DFT results

| Formula | Symmetry | System | Method | Formation energy from the elements [eV atom⁻¹] | measured |
|---|---|---|---|---|---|
| Tl2PbCr2O8 | R-3m | - | r²SCAN+rVV10 | -1.7 | - |
| Fe2O3 | P3m1 | - | r²SCAN+U | -1.6 | Fe2O3 (R-3c): formation enthalpy = -823.5 kJ/mol (298 K, Kubaschewski thermochemical tables) |
| Si2NF5 | P21 | - | r²SCAN+rVV10 | -3.0 | - |
| SrNb2O6 | Pmm2 | - | DFT (r2SCAN) | -3.1 | - |
| Mn4NCl5 | C2 | - | r²SCAN+U | -1.3 | - |
| BaTaO2N | Pmma | non-spin-polarized | DFT (PBE) | -2.4 | - |
| Sr2AlWO6 | I4/mmm | - | r²SCAN+U | -3.0 | - |
| Cu3ScAl4O12 | Im-3 | - | DFT (r2SCAN) | -2.3 | - |
| NbHS2 | P63/mmc | - | DFT (PBE) | -0.9 | - |
| Mn5Rh7Sb2 | R-3m | - | r²SCAN+rVV10 | -0.5 | - |
| LaOsIr3B4 | P2 | - | DFT (PBE) | -0.5 | - |
| K2Tl3I5 | C2/m | - | r²SCAN+rVV10 | -1.0 | - |
| ordered Hf0.5Zr0.5Al | R3m | - | DFT (r2SCAN) | -0.5 | - |
| AgIO3 | P212121 | - | DFT (PBEsol) | -0.3 | AgIO3 (orthorhombic, Pca21): formation enthalpy = -169 kJ/mol, or -0.35 eV/atom (298 K) |
| YOBr | I4/mmm | - | r²SCAN+D3 | -3.2 | - |
| Au2AsS2 | P-1 | - | r²SCAN+rVV10 | 0.0 | - |
| RhSbAs | P21/c | - | DFT (r2SCAN) | -0.6 | - |
| V2O5 | P4/nmm | - | DFT (r2SCAN) | -2.5 | V2O5 (orthorhombic, Pmmn): formation enthalpy = -1551 kJ/mol (298 K) |
| Pd8In2Se | P4/mmm | - | DFT (r2SCAN) | -0.4 | - |
| Mn2VPN4 | P21 | - | DFT (r2SCAN) | -0.7 | - |
| RaCu2SnTe4 | I222 | - | r²SCAN+rVV10 | -0.5 | - |
| CsRuAs | P4/nmm | - | r²SCAN+rVV10 | -0.5 | - |
| TiMoAs2 | P21/m | - | DFT (r2SCAN) | -0.6 | - |
| Li2Eu2H5F | P4/mmm | - | DFT (r2SCAN) | -1.1 | - |